First-principles data

Within GGA-PBEsol, Cd3S2Se (R3m) is found to have a lowest ω<sub>opt</sub>(Γ) (< 0 if imaginary) of 22.81 cm^-1, an average κ<sub>L</sub> at 300 K of 6.444 W m⁻¹ K⁻¹, a 300 K lattice thermal conductivity (LTC) transverse to the c axis of 6.768 W m⁻¹ K⁻¹, a c-axis lattice thermal conductivity at 300 K of 5.795 W m⁻¹ K⁻¹ and a κ<sub>l</sub>,avg (300 K, no isotope scattering) of 6.630 W m⁻¹ K⁻¹.
Ta5W (P-3m1) (at 4 GPa) was studied in r²SCAN, where its V/N equals 17 A^3/atom.
MgSc<sub>2</sub>Se<sub>4</sub> (No. 166) was studied in vdW-DF3-opt2, where its effective mass of electrons equals 1.96 m_e.
Within SevenNet-l3i5+D3(BJ) (machine-learned potential), CaO<sub>6</sub>Pd<sub>2</sub>Sr (No. 38) (remark: without LO-TO splitting) is found to have a highest-frequency Γ mode without LO–TO splitting of 572 cm^-1.
CaN<sub>2</sub>Sn (No. 129) was studied in GGA-PBEsol, where its computed band gap equals 0.5 eV. Experiment gives CaN2Sn (R-3m) a band gap of 2.3 eV (UV-vis diffuse reflectance).
Within GGA-PBEsol, AuBaCd<sub>2</sub>Zn (No. 107) (at the lattice parameters of BaMg<sub>2</sub>AuZn) is found to have a 300 K lattice-scattering resistivity in the basal plane of 24.02 μΩ-cm, a phonon-limited resistivity along the c axis at 300 K of 28.16 μΩ-cm, a total EPC strength λ of 0.594 and an electronic mean free path at T = 300 K of 5.591 nm.
Within LDA, AgCl<sub>6</sub>RbSn (No. 149) is found to have a bulk modulus B of 17 GPa.
BaCaGe<sub>6</sub>Ir<sub>2</sub> (No. 38) was studied in r2SCAN+SOC, where its V/N equals 20 A^3/atom.